Simulation summary

formula	symmetry	case	method	remark	theoretical band gap [eV]	expt.
MnTe (manganese monotelluride)	Cmc2$_{1}$	uniaxial [100] strain of +2.4%	PBE0-1/3	-	4.33	unstrained MnTe (hexagonal, P63/mmc): optical gap 1.25 eV (300 K, optical absorption and reflection)
Cd$_{2}$MgS$_{2}$Se	I$\bar{4}$m2	at the lattice parameters of MgZn$_{2}$S$_{2}$Se	DFT-PBEsol	-	1.70	-
ordered Hg$_{0.8}$Zn$_{0.2}$S$_{0.8}$Se$_{0.2}$	R3m	at the lattice parameters of Cd$_{4}$ZnS$_{4}$Se	DFT (LDA)	-	0.00	-
ZrS3	P21/m	-3.6% biaxial strain in the (001) plane, other dimensions held	HSE06+D3(BJ)	-	1.43	unstrained ZrS3 (ZrSe3 type, P21/m): optical gap 2.08 eV (single crystal, indirect exciton gap, E perpendicular to b, optical absorption)
Y$_{8}$Si$_{5}$C	I$\bar{4}$	biaxially strained by -1.2% in the (001) plane	hybrid DFT (HSE06)	-	0.00	-
ScSr$_{2}$O$_{3}$Cl	P4/nmm	uniaxial [110] strain of +1.5%	r2SCANh	-	5.40	-
RbAsCl$_{3}$F	P1	biaxially strained by -4.5% in the (001) plane	r2SCAN0	-	5.63	-
Mg$_{3}$BN$_{3}$ (magnesium boronitride)	P4/mmm	-	r2SCAN0	-	2.29	-
ScAcSO$_{6}$	P312	-	DFT (r2SCAN)	-	3.10	-
Cu$_{4}$AuZr	F$\bar{4}$3m	+1.6% (111) biaxial strain, out-of-plane dimension fixed	hybrid DFT (HSE06)	-	0.00	-
CrVO4-type indium orthophosphate	-	-	hybrid DFT (HSE06)	-	4.48	band gap 3.8 eV
MoPt2-type Pt$_{2}$V	-	-	hybrid DFT (HSE06)	-	0.00	-
ScAgGeS$_{4}$	I$\bar{4}$	at the lattice parameters of AgAlGeS$_{4}$	mBJ	-	2.12	-
Mg$_{4}$CsP$_{3}$	P4/mmm	-	DFT (LDA)	-	1.31	-
Ag$_{6}$As$_{2}$O$_{6}$SeS	R3	-	hybrid DFT (HSE06)	-	1.57	-
ordered TlAuSe$_{0.5}$Te$_{0.25}$S$_{0.25}$	Imm2	-	hybrid DFT (HSE06)	-	0.96	-
LaTeF	P4/nmm	-	B3PW91	-	1.75	-
CuInSrS$_{3}$	Cmcm	-	HSEsol	-	1.51	-
ordered Cd$_{0.8}$Mg$_{0.2}$Se$_{0.8}$Te$_{0.2}$	Imm2	-	HISS	-	1.93	-
MnAgO$_{2}$	C2/m	biaxially strained by -1% in the (100) plane	HISS	not the ground state	2.80	unstrained MnAgO2 (C2/m): band gap 1.43 eV (powder, indirect optical transition)
InAgZr$_{2}$	Cmmm	-	hybrid DFT (HSE06)	-	0.00	-
ZrBa$_{2}$Li$_{2}$Se$_{5}$	C2/m	-	rSCAN	-	0.96	-
Mo$_{2}$WNb$_{2}$	I4/mmm	-	LAK	-	0.00	-
ordered Cd$_{0.6}$Hg$_{0.4}$S$_{0.2}$Te$_{0.8}$	R3m	-	r2SCAN50+SOC	-	2.37	-
Cd$_{6}$SeTe$_{5}$	P$\bar{4}$m2	-	TASK	-	1.93	-
K2Li2SSe	P4mm	-	HISS	-	4.26	-
Ti3CoIr2Al6	Cmmm	at 20 GPa	DFT (r2SCAN)	-	0.00	-
V$_{4}$Ti$_{2}$CN$_{5}$	P3m1	at the lattice parameters of Ti$_{2}$W$_{4}$CN$_{5}$	hybrid DFT (HSE06)	-	0.00	-
δ-GaSe	P63mc	+2% uniaxial strain along [1-100], other dimensions held	r2SCAN+D3(BJ)	-	1.26	GaSe (P63mc): band gap 3.0 eV (film, 2 layers, 77 K, scanning tunnelling spectroscopy)
PdCoSc$_{2}$	P4/mmm	-	optB88-vdW	-	0.00	-
AgTeO	P1	-	hybrid DFT (HSE06)	-	1.37	-
InAl$_{2}$As$_{2}$Bi	P3m1	at the lattice parameters of InAl$_{2}$As$_{2}$Sb	DFT (r2SCAN)	-	0.23	-